DFT results

With DFT-LDA, we obtain for ordered Ta0.5Nb0.5S4 in P422, tetragonal a volume of 17.8 Å³/atom.
With GGA-PBE, we obtain for TaW3 in Ama2, orthorhombic (+1.5% uniaxial strain parallel to [001]) a volume of 17.0 Å³/atom.
Calculations on FeCo4 in C2/m (+1% uniaxial strain along [100]) with GGA-PBEsol yield a volume of 10.6 Å³/atom.
Calculations on Hf5NbN6 in P-3m1, trigonal with MACE-MPA-0 (machine-learned potential) yield a volume of 11.6 Å³/atom.
Calculations on Ga5N2As3 in C2, monoclinic (ε_biax = -2% in the (100) plane) with PET-OMat-S (machine-learned potential) yield a volume of 17.5 Å³/atom.
Calculations on ZrMoN2 in R-3m, rhombohedral with GGA-PBE yield a volume of 11.1 Å³/atom.
Calculations on InGa5Se4S2 in Cm, monoclinic with PBE+D3(BJ) yield a volume of 24.4 Å³/atom.
With GGA-PBE, we obtain for CuO in P42/mmc (+1.2% uniaxial strain along [001]) a volume of 11.3 Å³/atom. Experiment gives unstrained CuO (C2/c) a volume of 10.13 Å³/atom (diffraction).
With rev-vdW-DF2, we obtain for PbSi3C3Sn in P3m1, trigonal a volume of 15.3 Å³/atom.
With GGA-PBE, we obtain for Cd4S3Se in C2/m a volume of 21.5 Å³/atom.
Calculations on ZrRuSi in P-62m with GGA-PBE yield a volume of 16.1 Å³/atom. When it is measured, the volume is 15.78 Å³/atom (diffraction).
With GFN1-xTB (tight binding), we obtain for 4H-Ge in P63/mmc a volume of 24.4 Å³/atom. Measurements on Ge (Fd-3m) find a volume of 22.63 Å³/atom (diffraction).
With GGA-PBEsol, we obtain for TaMo2N3 in P-3m1, trigonal a volume of 10.1 Å³/atom.
Calculations on ordered Cs0.5Rb0.5 in P4/mmm, tetragonal (ε_biax = +3% in the (100) plane) with GGA-PBE yield a volume of 108.3 Å³/atom.
Calculations on CuNiO2 in P4/mmm, tetragonal with GGA-PBE (remark: doubtful) yield a volume of 9.3 Å³/atom.
With MACE-MPA-0 (machine-learned potential), we obtain for GaBi in P63/mmc, hexagonal (remark: doubtful: it relaxed to a cell whose proportions differ from the given one's by over 8%) a volume of 27.1 Å³/atom.
With r2SCAN meta-GGA, we obtain for TaNbW2Se8 in Pm a volume of 21.1 Å³/atom.
Calculations on NbAs in I41md, tetragonal (-1.5% uniaxial strain parallel to [100]) with PET-OMat-S+D3(BJ) (machine-learned potential) yield a volume of 17.2 Å³/atom. When unstrained NbAs (I41md) is measured, the volume is 17.39 Å³/atom (diffraction).
With PBE+D3, we obtain for MgBi2 in P6/mmm, hexagonal a volume of 29.9 Å³/atom.
Calculations on KLaHfSnO6 in P4mm, tetragonal (ε_biax = +2.4% in the (001) plane) with GGA-PBEsol yield a volume of 14.0 Å³/atom.
With GGA-PBE, we obtain for ordered Ga0.8Al0.2N in I-4m2, tetragonal a volume of 11.5 Å³/atom.
Calculations on TiGeO4 in Cmmm (-2% biaxial strain in the (100) plane) with PBE+U yield a volume of 10.1 Å³/atom.
With MACE-MPA-0 (machine-learned potential), we obtain for low quartz (SiO2) a volume of 13.4 Å³/atom. In the lab, it shows a volume of 12.55 Å³/atom (diffraction).
Calculations on Bi4O3Se3 in C2 with PBE+D3(BJ) yield a volume of 22.7 Å³/atom.